Computed values

At the GGA-PBEsol level, V3GaO8 (Cm) (FM spin arrangement) shows a net magnetization of 0.17 Bohr magnetons per atom.
At the LDA level, Sc2Fe2Zn (Immm) shows a net magnetization of 0.37 Bohr magnetons per atom.
At the r²SCAN level, stannite-type CuMn2InSe4 (uniaxial ε_[110] = +1%, ε⊥ = 0) shows a net magnetization of 0.00 Bohr magnetons per atom.
At the r²SCAN level, FePd2Ga (P4/mmm) shows a net magnetization of 0.84 Bohr magnetons per atom.
At the HSE06+D3(BJ) level, Hf2VS6 (R-3) (under biaxial strain of +1.5% in the (0001) plane) shows a net magnetization of 0.11 Bohr magnetons per atom.
According to r²SCAN, Mn5Co6Ge (Immm) (uniaxial ε_[001] = +2%, ε⊥ = 0) has a net magnetization of 1.75 Bohr magnetons per atom.
According to LMBJ, CuF3 (C2/m) has a net magnetization of 0.50 Bohr magnetons per atom.
According to r²SCAN, CaVMnP2 (I-4m2) (remark: doubtful) has a net magnetization of 0.39 Bohr magnetons per atom.
At the r²SCAN level, MnBi2AlO6 (R3) shows a net magnetization of 0.40 Bohr magnetons per atom.
According to LDA, CoNiCu (P3m1) (external pressure of 4 GPa) has a net magnetization of 0.65 Bohr magnetons per atom.
At the LAK level, MnMoO4 (P4/nbm) (in the unit cell of CaMoO4) shows a net magnetization of 0.83 Bohr magnetons per atom.
According to MS0, Mn2Cd5Ga (Pbam) has a net magnetization of 0.96 Bohr magnetons per atom.
When MnCoGe (hexagonal Ni2In-type, P63/mmc) is measured, the saturation moment per atom is 0.9267 μB (literature measurement). At the HISS level, MnCoGe (P63/mmc) (uniaxial ε_[11-20] = -2.25%, ε⊥ = 0) shows a net magnetization of 1.49 Bohr magnetons per atom.
At the r²SCAN level, Fe2In3 (P-3m1) shows a net magnetization of 0.97 Bohr magnetons per atom.
According to GGA-PBEsol, TaVO4 (Pmc21) has a net magnetization of 0.33 Bohr magnetons per atom.
According to r²SCAN, Ba2SrFeSe6 (I4/m) has a net magnetization of 0.40 Bohr magnetons per atom.
Measurements on unstrained MnCoP (Pnma) find a saturation moment per atom of 1 μB (approximate). According to HSE12s, MnCoP (P-62m) (in the unit cell of MnRhP) has a net magnetization of 2.19 Bohr magnetons per atom.
According to MVS, CsTiS2 (R3m) has a net magnetization of 0.25 Bohr magnetons per atom.
At the WC level, Co2PtCu (P4mm) shows a net magnetization of 0.89 Bohr magnetons per atom.
Experimentally, unstrained Mn2CoGe (F-43m) has a saturation moment per atom of 0.7475 μB (polycrystal, 5 K, SQUID). According to HSE12, Mn2CoGe (P4/mmm) (+3% biaxial strain in the (001) plane, other dimensions held) (remark: doubtful: it relaxed to a cell whose proportions differ from the given one's by over 8%) has a net magnetization of 2.64 Bohr magnetons per atom.
According to mBEEF, Mn2Fe3Al4 (P-3m1) (external pressure of 4 GPa) (remark: doubtful: the cells may be in different spin or electronic states, so their differences needn't come from the stated change) has a net magnetization of 1.00 Bohr magnetons per atom.
According to GGA-PBEsol, Fe6CoPt2Ni (P4mm) has a net magnetization of 1.92 Bohr magnetons per atom.
According to HSE12, USb2 (Pnma) has a net magnetization of 0.69 Bohr magnetons per atom.
According to PBEsol+SOC, CrVTiN3 (P3m1) (remark: not the ground state) has a net magnetization of 0.37 Bohr magnetons per atom.